[HISS] ZrIrCoAl (F-43m): atomic volume = 15 A^3/atom
[optB88-vdW] Ti2In2O7 (C2/m), -3% biaxial strain in the (001) plane: atomic volume = 14 A^3/atom
[PBEsol] MgZr4Sc (Cmmm): atomic volume = 22 A^3/atom
[rev-vdW-DF2] Zr2AgCd (P4/mmm): atomic volume = 20 A^3/atom
[r2SCAN+D3(BJ)-ATM] KRb2TeH (P4/mmm), +3% uniaxial strain along [100]: atomic volume = 34 A^3/atom
[HSE06] Al3Ni8C (P422): atomic volume = 11 A^3/atom
[PBEsol] Nb2N (P42/mnm): atomic volume = 13 A^3/atom
[PET-OMat-S (machine-learned potential)] wurtzite ZnTe (P63mc), +2.4% biaxial strain in the (0001) plane: atomic volume = 31 A^3/atom [expt.: unstrained ZnTe (P63mc): volume = 27.59 Å³/atom (diffraction)]